Calculated properties

- monoclinic BiAs3Se6 (010) surface [P2_1/m, No. 11], 7.7 Å slab: HISS+SOC calculated band gap 1.14 eV
- wolframite-type magnesium molybdate: DFT-LDA calculated largest energy gap near the Fermi level 2.592 eV, calculated energy gap between occupied and unoccupied states 2.592 eV [experiment: MgMoO4 (C2/m): band gap 4.97 eV (single crystal, optical absorption edge)]
- tetragonal LaCoNiP2 (100) surface [I-4m2, No. 119], 3.8 Å slab: r2SCAN+rVV10 (remark: doubtful: it includes the strain energy of another functional's geometry) γ_surf 1.47 J m⁻²
- orthorhombic MgZnSe2 (100) surface [Pmn2_1, No. 31], 4.1 Å slab: vdW-DF-cx γ_surf 0.53 J m⁻²
- chalcopyrite copper aluminum ditelluride, Cr-on-Al substitution, site fraction 1/8: r²SCAN total spin magnetic moment of the cell 2.999 μB, maximum local spin moment 3.674 μB
- orthorhombic Ba5NbN4F2 [Amm2, No. 38], C-on-N substitution (4-fold site), site fraction 1/16: r²SCAN substitution energy E_sub 2.41 eV
- V4Pd [Fmmm], (010) surface, 8.5 Å film: r²SCAN vacuum work function 4.83 eV
- Ca2AgAl7 [P4mm], neutral C interstitial, 40-atom cell: GGA-PBEsol D(E) averaged from about 0.4 eV below to about 0.4 eV above E_F 0.315 states/eV per atom
- tetragonal TaRh2Ga (110) surface [P4/mmm, No. 123], 4.1 Å slab: vdW-DF2 vacuum work function 4.68 eV
- tetragonal RuRh6Pd [P4/mmm, No. 123], neutral Rh antisite on the Pd site, 32-atom supercell, referenced to the pure elements: GGA-PBEsol formation energy -0.15 eV
- monoclinic Ti2Mo3Si4 [P2_1/c, No. 14], As-on-Si substitution (next to 4 Mo, 1 Si and 4 Ti), site fraction 1/16: HISS D(E) averaged from about 0.4 eV below to about 0.4 eV above E_F 0.455 states/eV per atom
- tetragonal BeHg3S4 [I-42m, No. 121], Cd-on-Hg substitution (site 1 of 2), site fraction 1/24: r²SCAN substitution energy E_sub -1.17 eV
- HfNb2IrO8 [Cmmm]: r²SCAN unit-cell parameter a 6.787 Å, lattice parameter b 6.818 Å, lattice parameter c 6.098 Å
- monoclinic In5Ga3P8 [Cm, No. 8], Pb-on-In substitution (site 3 of 5), site fraction 1/15: HSE calculated energy gap between occupied and unoccupied states 0.000 eV
- Zr2Zn3 [P4/mbm], neutral Zn vacancy (4-fold site), 30-atom cell: r²SCAN D(E) averaged from about 0.4 eV below to about 0.4 eV above E_F 0.484 states/eV per atom
- Ti3WIr2, film, in (110) orientation,, ≈9-Å-thick layer, film plane {110} in the underlying cubic frame, outermost Ir exchanged for Rh: rev-vdW-DF2 vacuum work function 4.60 eV